{"formula": "Al₂PSb", "sg": "P4̄m2, no. 115", "case": "uniaxial [001] strain of -0.75%", "xc": "LDA", "average volume per atom [Å3/atom]": 24.1}
{"formula": "ZrNi₂Si₂", "sg": "I4/mmm, no. 139", "xc": "LDA", "density of states N(E) averaged over approximately EF ± 0.2 eV [states/eV per atom]": 0.562}
{"formula": "Zn2STe", "sg": "P-4m2", "xc": "PBEsol", "average volume per atom [Å3/atom]": 23.3}
{"formula": "hcp Mg", "sg": "P63/mmc", "case": "at 2 GPa", "xc": "PBEsol", "relative change in volume ΔV/V0 [%]": -4.755}
{"formula": "Si2CSn", "sg": "Fmm2", "case": "+2% uniaxial strain along [001]", "xc": "LAK", "average volume per atom [Å3/atom]": 19.3}
{"formula": "Ni₂Ga₃", "sg": "P3̄m1, no. 164", "case": "+2% biaxial strain in (0001), no Poisson relaxation", "xc": "PBEsol", "density of states N(E) averaged over approximately EF ± 0.2 eV [states/eV per atom]": 0.297, "direction-averaged Drude plasma frequency [eV]": 5.304, "bare in-plane plasma frequency ωp,ab [eV]": 5.684, "Drude plasma energy ħω_p along the c axis [eV]": 4.450, "direction-averaged resistivity scaling figure of merit (ρ0λ) [10⁻¹⁶ Ω m²]": 13.36, "ρ0λ within the basal plane [10⁻¹⁶ Ω m²]": 11.78}
{"formula": "In2AlP3", "sg": "I-4m2", "xc": "PBEsol", "average volume per atom [Å3/atom]": 23.6}
{"formula": "GaAlN₂", "sg": "R3̄m, no. 166", "case": "biaxially strained by -1% in the (112̄0) plane", "xc": "PET-OMat-S (machine-learned potential)", "E_strain [meV atom⁻¹]": 3.106, "average in-plane stress (tensile positive) [GPa]": -5.573}
{"formula": "rock salt scandium monoarsenide", "sg": "Fm3̄m, no. 225", "xc": "PBEsol", "density of states N(E) averaged over approximately EF ± 0.2 eV [states/eV per atom]": 0.138, "direction-averaged Drude plasma frequency [eV]": 3.159, "direction-averaged resistivity scaling figure of merit (ρ0λ) [10⁻¹⁶ Ω m²]": 36.82}
{"formula": "CaGaGeH", "sg": "P3m1", "xc": "PET-OMAD-S (machine-learned potential)", "average volume per atom [Å3/atom]": 16.9, "measured": "volume 17.90 Å³/atom (diffraction)"}
{"formula": "zinc blende indium monophosphide", "sg": "F4̄3m, no. 216", "xc": "PET-MAD-S 1.6+D3(BJ) (machine-learned potential)", "average lattice thermal conductivity at 300 K [W/mK]": 70.53, "direction-averaged lattice contribution to the thermal conductivity at 300 K with every element isotopically pure [W/mK]": 71.26, "measured": "thermal conductivity 68 W/(m K) (cubic, 300 K)"}
{"formula": "NaZnSb (sodium zinc antimonide)", "sg": "P4/nmm, no. 129", "case": "biaxially strained by +2% in the (001) plane", "xc": "PBE", "density of states N(E) averaged over approximately EF ± 0.2 eV [states/eV per atom]": 0.130}
{"formula": "MgZnSe₂", "sg": "P3m1, no. 156", "xc": "PBEsol", "low-frequency dielectric constant": 8.8}
{"formula": "wurtzite boron monophosphide", "xc": "GW (G0W0 from PBE)", "theoretical VBM–CBM gap [eV]": 1.76, "measured": "BP (phase not stated): band gap 2.1 eV (approximate value)"}
{"formula": "Nb3Sb", "sg": "Pm-3n", "case": "at 6 GPa", "xc": "WC", "average volume per atom [Å3/atom]": 17.4, "measured": "Nb3Sb (Pm-3n) at ambient pressure: volume 18.19 Å³/atom (diffraction)"}
{"formula": "Sc2In", "sg": "P63/mmc", "xc": "PBEsol", "ρ × λ parallel to the c axis [10⁻¹⁶ Ω m²]": 8.316}
{"formula": "gamma-titanium monoaluminide", "sg": "P4/mmm, no. 123", "xc": "r²SCAN", "ρ0λ within the basal plane [10⁻¹⁶ Ω m²]": 8.552, "ρ × λ parallel to the c axis [10⁻¹⁶ Ω m²]": 10.91}
{"formula": "CaMo₂As₂", "sg": "I4/mmm, no. 139", "xc": "vdW-DF", "lowest optical phonon frequency at Γ (imaginary shown as negative) [cm^-1]": 86.01}
{"formula": "brucite MgH₂O₂", "sg": "P3̄m1, no. 164", "case": "uniaxial [112̄0] strain of +1%", "xc": "GW (G0W0 from PBE)", "theoretical VBM–CBM gap [eV]": 7.40}
{"formula": "Ti", "sg": "Fm-3m", "xc": "LDA", "average volume per atom [Å3/atom]": 16.1, "measured": "Ti (P63/mmc): volume 17.66 Å³/atom (diffraction)"}
{"formula": "CaSb₂O₆ (calcium metaantimonate)", "sg": "P3̄1m, no. 162", "case": "keeping the PbSb₂O₆ lattice", "xc": "MS2", "theoretical direct band gap [eV]": 3.293}
{"formula": "RbLaS₂", "sg": "R3̄m, no. 166", "xc": "PBEsol", "average volume per atom [Å3/atom]": 29.8, "measured": "volume 30.54 Å³/atom (293 K, diffraction)"}
{"formula": "D022 TaAl3", "sg": "I4/mmm", "case": "at 6 GPa", "xc": "PBEsol", "average volume per atom [Å3/atom]": 15.0, "measured": "TaAl3 (I4/mmm) at ambient pressure: volume 15.75 Å³/atom (293 K, diffraction)"}
{"formula": "rutile SnO2", "sg": "P42/mnm", "case": "at 8 GPa", "xc": "PBEsol", "lowest optical phonon frequency at Γ (imaginary shown as negative) [cm^-1]": 58.85, "average lattice thermal conductivity at 300 K [W/mK]": 35.97, "lattice thermal conductivity κ⊥ (normal to c) at 300 K [W/mK]": 31.00, "lattice thermal conductivity κL along c at 300 K [W/mK]": 45.93, "direction-averaged lattice contribution to the thermal conductivity at 300 K with every element isotopically pure [W/mK]": 37.72, "measured": "SnO2 (P42/mnm) at ambient pressure: thermal conductivity 30.3 W/(m K) (ceramic, 311 K, 98% SnO2, bulk density 6.62 g/cm3); SnO2 (rutile, P42/mnm) at ambient pressure: thermal conductivity 55 W/(m K) (in the basal plane); SnO2 (tetragonal, P42/mnm) at ambient pressure: thermal conductivity 51.4 W/(m K) (single crystal, along c, 298 K, laser flash)"}
{"formula": "layered LiCoO2", "sg": "R-3m", "case": "at 10 GPa", "xc": "LDA", "remark": "doubtful", "harmonic average of the effective mass of holes over crystal directions [mₑ]": 3.147}
{"formula": "Ru₃Rh", "sg": "Pm3̄m, no. 221", "xc": "PBEsol", "average volume per atom [Å3/atom]": 13.4}
{"formula": "Ti₂AgAl", "sg": "I4/mmm, no. 139", "case": "keeping the Ti₂CuAl lattice", "xc": "LDA", "density of states N(E) averaged over approximately EF ± 0.2 eV [states/eV per atom]": 1.145, "average Fermi velocity [10⁵ m/s]": 3.278, "maximum spin magnetic moment on a single atom [Bohr magnetons]": 0.000}
{"formula": "LaGeSi", "sg": "P63/mmc", "xc": "r²SCAN", "ρ × λ parallel to the c axis [10⁻¹⁶ Ω m²]": 13.27}
{"formula": "InAl₂N₃", "sg": "I4̄m2, no. 119", "xc": "AM05", "theoretical direct band gap [eV]": 1.842}
{"formula": "NbTiN2", "sg": "R3m", "xc": "PBEsol", "average volume per atom [Å3/atom]": 12.4}
{"formula": "perovskite potassium trifluoromagnesate", "sg": "Pm3̄m, no. 221", "case": "biaxially strained by +0.8% in the (001) plane", "xc": "WC", "E_strain [meV atom⁻¹]": 0.584, "average in-plane stress (tensile positive) [GPa]": 1.176}
{"formula": "ZrTiHf₂N₄", "sg": "I4̄m2, no. 119", "xc": "PBEsol", "electron-phonon resistivity at 300 K [μΩ cm]": 18.3}